Task: estimate the DFT (LDA) result for Al2AsN (space group P4/mmm) (remark: without LO-TO splitting).
Answer: top optical phonon 500 cm-1

Task: estimate the DFT-PBE result for a free-standing 2D crystal of NbWS4 (+0.8% biaxial strain in its plane).
Answer: calculated band gap 0.00 eV

Q: What does PBE+D3(BJ) give for Ta2WMoS8 (space group Pmm2) (-2% biaxial strain in the (010) plane)?
A: The density of states within about 0.4 eV of the Fermi level is 0.428 states/eV per atom.

Task: estimate the DFT-PBEsol result for La2YAl3O9 (space group Cmmm) (at 6 GPa).
Answer: calculated smallest direct gap 3.436 eV

Q: What does DFT-PBEsol give for VTaC2 (space group I41/amd)?
A: The energy of formation is -0.55 eV/atom.

Q: What does hybrid DFT (HSE06) give for 4H-germanium (+5.4% shear strain between [1-100] and [11-20]) (remark: doubtful: the step to a band edge, which was taken from another method's bands, may not hold here)?
A: The calculated band gap is 0.00 eV.

In the lab, SnO2 (P42/mnm) shows a volume of 11.92 Å³/atom (diffraction).
Q: What does SevenNet-0 (machine-learned potential) give for cassiterite (tin(IV) oxide)?
A: The volume is 12.6 Å³/atom.

Task: estimate the DFT-PBE result for In3Al2As2Sb3 (space group Imm2).
Answer: longest distance from As to its first shell of neighbours 2.709 Å

Task: estimate the MACE-MPA-0 (machine-learned potential) result for In2Ga3AlN6 (space group Cm) (-1.5% biaxial strain in the (100) plane).
Answer: energy relative to the unstrained cell 6.341 meV/atom and mean in-plane stress, positive in tension -5.428 GPa

Task: estimate the PET-OMAD-S (machine-learned potential) result for Ca6AuMg (space group C2/m).
Answer: bulk modulus 22 GPa

Q: What does vdW-DF-cx give for AgCuAu2Sn2 (space group Immm) (+2% biaxial strain in the (010) plane) (remark: doubtful: it relaxed to a cell whose proportions differ from the given one's by over 8%)?
A: The density of states within about 0.2 eV of the Fermi level is 0.336 states/eV per atom, the energy relative to the unstrained cell is 5.009 meV/atom and the mean in-plane stress, positive in tension is 2.052 GPa.

Q: What does MACE-MPA-0 (machine-learned potential) give for Mn2Ag3Ni3 (space group P-4m2) (remark: without LO-TO splitting)?
A: The top optical phonon is 227 cm-1.

Q: What does PET-OMAD-S (machine-learned potential) give for HfTiGeSi3 (space group C2) (+0.5% uniaxial strain along [100])?
A: The volume is 15.3 Å³/atom.

Task: estimate the DFT-PBEsol result for a free-standing 2D crystal of Hf2TeSeS2.
Answer: electron affinity 5.04 eV

Q: What does MACE-MPA-0 (machine-learned potential) give for L12 PdFe3?
A: The energy of formation is 0.06 eV/atom.

Task: estimate the DFT-PBE result for RuCo (space group Pm-3m).
Answer: net moment 0.78 μB/atom

Q: What does vdW-DF-cx give for Ag2Cu3NiSn2 (space group R3m) (at 3 GPa)?
A: The volume is 15.2 Å³/atom.

Q: What does DFT-PBE give for PtPdSi2 (space group Pmn21) (-2% biaxial strain in the (001) plane)?
A: The volume is 14.9 Å³/atom.

Task: estimate the HSE06@PBE result for cubic potassium metaniobate (-2.25% biaxial strain in the (110) plane, other dimensions held).
Answer: calculated smallest direct gap 4.005 eV

Task: estimate the PET-OMat-S (machine-learned potential) result for Ni2WSb (space group Fm-3m) (remark: doubtful: the cell is unstable against strain in DFT).
Answer: elastic constant C11 128.5 GPa, elastic constant C12 200.0 GPa and elastic constant C44 35.85 GPa

Q: What does DFT (r2SCAN) give for Pb2SeTe (space group Cm)?
A: The volume is 32.4 Å³/atom.

Task: estimate the PET-OMat-S (machine-learned potential) result for SnSiGe2 (space group Cm).
Answer: energy of formation 0.07 eV/atom

Q: What does DFT-PBEsol give for GaIn3O6 (space group Pm) (+3% uniaxial strain along [100])?
A: The longest distance from O to its first shell of neighbours is 2.358 Å and the mean transverse strain is -1.075 %.

Task: estimate the revPBE result for Ni5Ga3 (space group Cmmm).
Answer: calculated band gap 0.00 eV